Computed values

SevenNet-0 (machine-learned potential) gives AuNi₂Si (space group Fm3̄m, No. 225) a softest optical mode frequency at q = 0 (negative if unstable) of 107.7 1/cm.

r2SCAN gives RuIr (space group P4/mmm) a basal-plane resistivity scaling figure of merit (ρ_0λ) of 3.889 10⁻¹⁶ Ω m², an out-of-plane (c-axis) ρλ product of 4.049 10⁻¹⁶ Ω m², a Voigt-Reuss-Hill Poisson ratio ν_VRH of 0.225, a longitudinal sound speed in the polycrystalline material of 6.228 km/s, a polycrystalline transverse sound velocity of 3.708 km/s and a θ_D^el of 509.0 K.

PBE predicts that KYS₂ (space group R3̄m, No. 166) has a computed lowest direct bandgap of 2.972 eV.

WC gives B2 MgAg a N(E) within ~0.2 eV of E_F of 0.280 states/eV per atom, a mean magnitude of the group velocity on the Fermi surface of 12.71 10⁵ m/s, a Drude plasma energy ħω_p averaged over directions of 8.509 eV and an orientation-averaged ρλ product of 9.120 10⁻¹⁶ Ω m².

GW (G0W0@PBE) gives fluorite CaF₂ a computed band-gap energy of 10.6 eV. Experimentally, it has a band gap of 12.0 eV (approximate value).

PBEsol+D3 predicts that cubic Rb₂Te has a computed lowest direct bandgap of 2.324 eV.

PBE predicts that gamma-CuBr (space group F4̄3m, No. 216) (at 0.5 GPa) has a computed band-gap energy of 0.4 eV. In experiments on CuBr (F-43m) at ambient pressure, the band gap is 3.08 eV (direct).

PBE predicts that B2 PdCu ((001) in-plane biaxial strain of +2.4%) has a softest optical mode frequency at q = 0 (negative if unstable) of 191.8 1/cm.

r2SCAN predicts that Cu (space group Fm3̄m, No. 225) ((001) in-plane biaxial strain of -2.25%) has an intrinsic resistivity at 300 K of 2 μΩ cm. Experimentally, unstrained Cu (Fm-3m) has a resistivity of 1.678 μΩ cm (polycrystal, 293 K, handbook value).

r2SCAN gives D022 NbAl₃ (at 10 GPa) (remark: doubtful) a phonon-induced electrical resistivity parallel to the basal plane at room temperature of 16.42 μΩ cm, a phonon-limited resistivity along the c axis at room temperature of 15.12 μΩ cm, an e-ph coupling constant of 0.048 and an electronic mean free path ℓ at room temperature of 64.48 nm.

HSE06@PBE gives Be2C (space group Fm-3m) (+3% biaxial strain in the (001) plane) a computed lowest direct bandgap of 4.495 eV.

LDA (VWN) gives 2H-SnS₂ ((0001) plane strained biaxially by -1.5%, remaining dimensions unchanged) a computed lowest direct bandgap of 1.717 eV. Experimentally, unstrained SnS2 (P-3m1) has a smallest direct gap of 2.88 eV (optical measurement).

PET-MAD-S 1.6 (machine-learned potential) predicts that rock salt SrS (space group Fm3̄m, No. 225) ((001) in-plane biaxial strain of +3.6%) has an elastic strain energy of 25.95 meV per atom and an average in-plane normal stress (+ tensile, − compressive) of 3.811 GPa.

PET-OMAD-S (machine-learned potential) predicts that Zn3STe2 (space group I-4m2) (remark: without LO-TO splitting) has a top zone-centre optical mode of 265 1/cm.

PBEsol predicts that HfZrBSi (space group P4/mmm, No. 123) has a volumetric mass density of 7.787 g/cm3, a mean nearest-neighbour distance of 2.542 angstrom, a lattice parameter along the a axis of 3.595 angstrom, a lattice constant c of 5.092 angstrom and a B-site bond length averaged over the 6 nearest neighbours of 2.543 angstrom.

PET-OMAD-S (machine-learned potential) predicts that rock salt NbC (space group Fm3̄m, No. 225) (uniaxially strained by +1.2% along [110]) has a volume per atom of 11 Å3/atom. Experiment gives unstrained NbC (Fm-3m) a volume of 11.16 Å³/atom (diffraction).

PBE gives ordered AlP₀.₅As₀.₅ (space group P3m1, No. 156) ((0001) in-plane biaxial strain of +3.6%) a volume per atom of 23 Å3/atom.

PBE gives Sr₂ZnN₂ (space group I4/mmm, No. 139) a m_e* of 0.35 m_e.

PBEsol predicts that Al₄P₃N (space group P4̄3m, No. 215) has a volumetric mass density of 2.570 g/cm3, a mean nearest-neighbour distance of 2.121 angstrom, a lattice parameter along the a axis of 5.178 angstrom, a mean nearest-neighbour (NN) distance of phosphorus for a coordination number of 4 of 2.337 angstrom and a mean nearest-neighbour (NN) distance of nitrogen for a coordination number of 4 of 1.992 angstrom.

PBEsol predicts that baddeleyite (ZrO₂) (at 12 GPa) has a bulk modulus B_0 of 190 GPa. Experiment gives ZrO2 (ZrO2 type, 7-coordinated, P21/c) at ambient pressure a bulk modulus of 210 GPa.

r2SCAN predicts that alpha-GeTe (at 4 GPa) has a volume per atom of 25 Å3/atom. When GeTe (Fm-3m) at ambient pressure is measured, the volume is 27.27 Å³/atom (diffraction).

PBEsol gives Ti₃CdC (space group Pm3̄m, No. 221) a N(E) within ~0.2 eV of E_F of 0.714 states/eV per atom, a modulus of rigidity (Hill average) of 108.5 GPa, an E_Hill of 264.8 GPa, a c11 of 336.2 GPa, a c12 of 68.26 GPa and a c44 of 94.27 GPa.

optB86b-vdW gives In2AlN3 (space group I-4m2) a m_e* of 0.08 m_e.

PBEsol gives C54 TiSi2 (space group Fddd) (+0.75% uniaxial strain along [010]) an e-ph coupling constant of 0.278 and an electronic mean free path ℓ at room temperature of 12.07 nm.

PBEsol on HSE06 bands + spin-orbit coupling gives BeTe (space group F4̄3m, No. 216) a direction-averaged μ_e at room temperature of 457.5 cm2/V·s and an orientation-averaged mobility of holes at room temperature of 621.5 cm2/V·s. In experiments on it, the hole mobility is 20 cm²/(V s) (zincblende, 298 K).

LDA predicts that PtAu (space group P4/mmm) has a computed band-gap energy of 0.0 eV. Experimentally, Au0.5Pt0.5 (alloy) has a band gap of 0 eV (metallic, no gap).

LDA gives MgZn2O3 (space group I4/mmm) (-0.75% uniaxial strain along [001]) a m_e* of 0.25 m_e.

PBEsol predicts that delafossite CuGaO2 (space group R-3m) (remark: doubtful) has a harmonic average of the effective mass of holes over crystal directions of 1.559 m_e.

PBEsol gives Na₄HI₃ (space group Pm3̄m, No. 221) a bulk modulus B_0 of 17 GPa.

PET-OMAD-S (machine-learned potential) predicts that chalcopyrite CdSiAs₂ (remark: without LO-TO splitting) has a top zone-centre optical mode of 378 1/cm.

PBE0@PBE gives GaBPSb (space group P3m1, No. 156) ((0001) in-plane biaxial strain of +3%) a computed band-gap energy of 1.7 eV.

PBEsol gives rhombohedral Al₄C₃ (space group R3̄m, No. 166) (uniaxially strained by +1.5% along [0001]) a lattice parameter along the a axis of 3.333 angstrom, a lattice constant c of 25.36 angstrom, a volumetric mass density of 2.940 g/cm3, a mean nearest-neighbour distance of 1.978 angstrom, a shortest Al–neighbor distance in the first coordination shell of 1.941 angstrom and a first-shell Al bond distance (max.) of 2.202 angstrom. In the lab, unstrained Al4C3 (9R, R-3m) shows a = 3.33, c = 24.89 Å (X-ray diffraction). In the lab, unstrained Al4C3 (R-3m) shows a density of 2.99 g/cm³ (theoretical density).